Q: What does WC give for perovskite potassium trifluoromagnesate (Pm-3m, No. 221)?
A: The calculated direct gap Eg,dir is 7.487 eV.

Task: estimate the HSE06@PBE result for NaCl-type strontium monosulfide (-1.5% (001) biaxial strain).
Answer: calculated band-gap energy 3.40 eV
As measured, unstrained SrS (face-centred cubic, Fm-3m) has a band gap of 4.3 eV.

Q: What does GLLB-SC give for In2AlN3 (indium aluminum nitride) (P-3m1, No. 164)?
A: The conduction-band effective mass is 0.16 m₀.

Q: What does AM05+SOC give for platinum ([110] axis strained uniaxially by +3%)?
A: The DOS near EF (about ±0.2 eV) is 1.550 states/eV per atom, the mean Fermi speed is 4.154 10⁵ m/s, the strain energy is 5.583 meV per atom and the uniaxial stress (+ tensile, − compressive) is 3.632 GPa.

Q: What does PET-OMat-S (machine-learned potential) give for hexagonal lanthanum sesquioxide (P-3m1, No. 164) (+2.4% (0001) biaxial strain)?
A: The strain energy is 11.87 meV per atom and the direction-averaged in-plane stress σip (positive for tension) is 4.640 GPa.

Task: estimate the DFT-PBE result for NiAs-type SnIr (-1.6% (0001) biaxial strain).
Answer: DOS near EF (about ±0.2 eV) 0.381 states/eV per atom, mean Fermi speed 8.173 10⁵ m/s, strain energy 7.702 meV per atom and direction-averaged in-plane stress σip (positive for tension) -3.897 GPa

Task: estimate the HSE03 result for wurtzite zinc monosulfide (-0.8% (0001) biaxial strain).
Answer: calculated direct gap Eg,dir 3.329 eV
When unstrained ZnS (2H, P63mc) is measured, the band gap is 3.91 eV (2 K, gap at Gamma).

Q: What does DFT-PBEsol give for TiCoIr2 (P4mm)?
A: The basal-plane ρλ is 8.265 10⁻¹⁶ Ω m² and the ρλ along the c-axis is 14.29 10⁻¹⁶ Ω m².

Q: What does GW (G₀W₀@PBE) give for B3 aluminum monophosphide ((001) biaxial strain, ε∥ = +1%, ε⊥ = 0)?
A: The calculated direct gap Eg,dir is 3.955 eV.
Experiment gives unstrained AlP (zincblende, F-43m) a smallest direct gap of 3.62 eV (298 K).

Q: What does HSE06@PBE give for Cs2HgO2 (cesium mercury oxide) (I4/mmm, No. 139)?
A: The calculated direct gap Eg,dir is 3.711 eV.

Q: What does MACE-MPA-0 (machine-learned potential) give for AlGa2P2As (P3m1, No. 156)?
A: The elastic tensor component C44 is 35.56 GPa, the Poisson's ratio (Hill) is 0.289, the hardness (Vickers, empirical estimate) is 6.072 GPa, the polycrystalline P-wave velocity is 5.924 km/s, the vt (polycrystal) is 3.225 km/s and the Debye temperature from elastic constants is 383.9 K.

Task: estimate the DFT (r2SCAN) result for SiGe (P-6m2, No. 187) (-2.4% (10-10) biaxial strain).
Answer: lattice parameter c 6.296 Å, D_calc 4.077 g/cm3, avg. NN distance rNN 2.344 Å, minimum first-shell distance around Si 2.324 Å, longest Si–neighbour distance in the first coordination sphere 2.385 Å and out-of-plane strain normal to (10-10) 1.057 %

Task: estimate the DFT (r2SCAN) result for Hf2Pd intermetallic (I4/mmm, No. 139).
Answer: V/N 19.3 A^3/atom
Experiment gives it a volume of 19.48 Å³/atom (diffraction).

Task: estimate the PET-OMAD-S (machine-learned potential) result for WC-type tantalum(III) nitride.
Answer: ΔEf -1.36 eV per atom
As measured, TaN (phase not stated) has a formation enthalpy of -252.3 kJ/mol (298 K).

Q: What does DFT-PBE give for AgAlTe2 (I-42d)?
A: The V/N is 31.5 A^3/atom.
Measurements on it find a volume of 29.31 Å³/atom (diffraction).

Task: estimate the mBJ result for TiSi2C3 (P3m1, No. 156) (+0.75% (0001) biaxial strain).
Answer: calculated band-gap energy 1.64 eV